Calculated properties

PET-OMAD-S (machine-learned potential) gives Al2As2Ga3Sb3 in R3m, No. 160 an E_f of -0.2 eV atom⁻¹.

r²SCAN gives C2HfTa in P4/mmm, No. 123 an E_f of -1.0 eV atom⁻¹.

LDA predicts that STa in P6_3/mmc, No. 194 has an E_f of -1.0 eV atom⁻¹.

GGA-PBEsol predicts that Mg2ScGa3O8 in R-3m has an E_f of -2.5 eV atom⁻¹.

r²SCAN predicts that Ga4InSb5 in I-4, No. 82 has an E_f of -0.2 eV atom⁻¹.

LDA gives Ge2Sb2Se5 in Cm, No. 8 (remark: doubtful: it includes the strain energy of another functional's geometry) an E_f of -0.2 eV atom⁻¹.

PET-OMat-S (machine-learned potential) gives SnPb3SSe2Te in Pmm2 an E_f of -0.5 eV atom⁻¹.

LAK gives Mn2SSe in P-6m2 (remark: doubtful: it includes the strain energy of another functional's geometry) an E_f of -0.9 eV atom⁻¹.

GGA-PBEsol predicts that Mg2NbO6Sc in P4/mmm, No. 123 has an E_f of -2.5 eV atom⁻¹.

AM05 gives NiPbTh in P-62m, No. 189 (remark: doubtful: it includes the strain energy of another functional's geometry) an E_f of -0.4 eV atom⁻¹.

GGA-PBEsol predicts that LiCuHgI4 in P222 has an E_f of -0.9 eV atom⁻¹.

LDA gives CoNNi3 in R3m, No. 160 (remark: doubtful: it includes the strain energy of another functional's geometry) an E_f of 0.1 eV atom⁻¹.

GGA-PBEsol gives MgS4Sc2 thiospinel (starting from the I-42d structure) an E_f of -1.8 eV atom⁻¹.

GGA-PBE gives V3Ga in P63/mmc an E_f of -0.1 eV atom⁻¹.

r²SCAN predicts that As2Bi3GaIn4 in I-4m2, No. 119 has an E_f of -0.1 eV atom⁻¹.

PET-OMat-S (machine-learned potential) gives BiRuZr in P-62m, No. 189 an E_f of -0.1 eV atom⁻¹.

GGA-PBE predicts that rutile O2Rh has an E_f of -0.8 eV atom⁻¹. When O2Rh (P42/mnm) is measured, the formation enthalpy is -245 kJ/mol (extrapolated from measurements at 850 to 1,050 K, at 298 K, from a solid-state electrochemical cell's emf).

PET-OMat-S (machine-learned potential) predicts that MoSnTe4 in P3m1, No. 156 (remark: doubtful: it includes the strain energy of another functional's geometry) has an E_f of 0.0 eV atom⁻¹.

TPSS gives CaFe2O6Sr in P4/mmm, No. 123 (remark: doubtful: it includes the strain energy of another functional's geometry) an E_f of -2.0 eV atom⁻¹.

GGA-PBEsol gives AlNi2W in Fm-3m, No. 225 an E_f of -0.2 eV atom⁻¹.

PW91 gives O6Pb2TiZr in I4mm, No. 107 (remark: doubtful: it includes the strain energy of another functional's geometry) an E_f of -2.4 eV atom⁻¹.

SCAN predicts that Mo3S3Te5W in Cm, No. 8 (remark: doubtful: it includes the strain energy of another functional's geometry) has an E_f of -0.5 eV atom⁻¹.

GGA-PBE predicts that Br2Cs4FH in Cmmm, No. 65 has an E_f of -1.6 eV atom⁻¹.

MACE-MPA-0 (machine-learned potential) predicts that AlMoTi in F-43m, No. 216 has an E_f of 0.6 eV atom⁻¹.

PET-OMat-S (machine-learned potential) gives GeNi2Ru in Fm-3m, No. 225 an E_f of 0.1 eV atom⁻¹.

SevenNet-0 (machine-learned potential) predicts that Mg2O5Zn3 in Imm2, No. 44 has an E_f of -1.9 eV atom⁻¹.

WC gives HfGeO4 in P-421m (remark: doubtful: it includes the strain energy of another functional's geometry) an E_f of -2.6 eV atom⁻¹.

GGA-PBEsol predicts that CdMnTe2 in R3m, No. 160 (remark: not the ground state) has an E_f of -0.1 eV atom⁻¹.

LDA predicts that Ba2GaLiO4 in P4/mmm, No. 123 (remark: doubtful: it includes the strain energy of another functional's geometry) has an E_f of -2.7 eV atom⁻¹.

GGA-PBE predicts that In3Na5O4 in P2, No. 3 has an E_f of -1.0 eV atom⁻¹.

LDA predicts that Al4Se3S in P3m1 has an E_f of -0.7 eV atom⁻¹.

WC gives MgO2Zn in P3m1, No. 156 (remark: doubtful: it includes the strain energy of another functional's geometry) an E_f of -2.1 eV atom⁻¹.